Compound & Symmetry & System & experiment & Theory & Remark & Volume [A^3/atom] \\
\hline
NaBiO$_{2}$ & C2/c & - & volume 15.60 Å³/atom (diffraction) & DFT (LDA) & - & 14.4 \\
Ti$_{2}$VPd$_{3}$Ge$_{3}$ & Amm2 & - & - & HSE03 & not the ground state; doubtful & 15.2 \\
Li$_{3}$NbSe$_{3}$Te & R3m & - & - & DFT-r2SCAN & - & 32.0 \\
SrCaN4 & C2 & - & - & SevenNet-l3i5 (machine-learned potential) & - & 14.6 \\
Ga$_{5}$PAs$_{2}$Sb$_{2}$ & R3m & - & - & DFT-r2SCAN & - & 24.6 \\
AgCu5 & Pmmm & - & - & DFT-HSE06 & - & 13.0 \\
InAl$_{5}$As$_{3}$P$_{3}$ & P3m1 & -1% biaxial strain in the (0001) plane & - & r²SCAN+D3(BJ) & - & 21.9 \\
Mo$_{2}$Pt$_{3}$Ag$_{3}$ & Amm2 & - & - & DFT-r2SCAN & - & 16.0 \\
rhombohedral BaTiO3 & R3m & - & volume 12.84 Å³/atom (diffraction) & DFT-HSE06 & - & 12.9 \\
CsCN & Pmmn & - & - & DFT-HSE06 & - & 31.9 \\
Sr$_{2}$MnMgO$_{2}$Se$_{2}$ & Cm & - & - & PET-OMat-S (machine-learned potential) & - & 22.4 \\
Pt7Cu & Fm-3m & - & volume 14.77 Å³/atom (diffraction) & GFN1-xTB (tight binding) & - & 16.8 \\
AuAlSeS & Pma2 & - & - & r²SCAN+D3(BJ) & - & 23.7 \\
Ba2IrO4 & I4/mmm & -1% biaxial strain in the (110) plane & - & DFT-HSE06 & - & 14.9 \\
Zr$_{3}$Se$_{5}$Te & P3m1 & - & - & rVV10 & - & 26.9 \\
TiW5Si4 & P4/mmm & - & - & DFT-r2SCAN & - & 14.5 \\
MoPt$_{2}$ & Immm & -3% uniaxial strain along [010] & unstrained MoPt2 (Immm): volume 15.06 Å³/atom (diffraction) & OFR2 & - & 14.9 \\
Pd$_{2}$In$_{3}$ & P$\bar{3}$m1 & - & - & r²SCAN+D3(BJ) & - & 19.6 \\
ZrTi2N3 & P4/nmm & - & - & DFT-PBEsol & - & 10.2 \\
V$_{6}$CuPd & Pm$\bar{3}$ & - & - & DFT-r2SCAN & - & 13.2 \\
LiO & C2/m & - & LiO (P63/mmc): volume 8.37 Å³/atom (diffraction) & DFT-r2SCAN & - & 8.7 \\
Na$_{2}$LiTaO$_{4}$ & Cm & - & - & DFT-PBEsol & - & 11.4 \\
Cu4Zn2Sn2Se7S & P1 & - & - & PET-MAD-S 1.6+D3(BJ) (machine-learned potential) & - & 22.3 \\
Rb4HCl2Br & P2/m & +1% uniaxial strain along [100] & - & DFT-HSE06 & - & 36.9 \\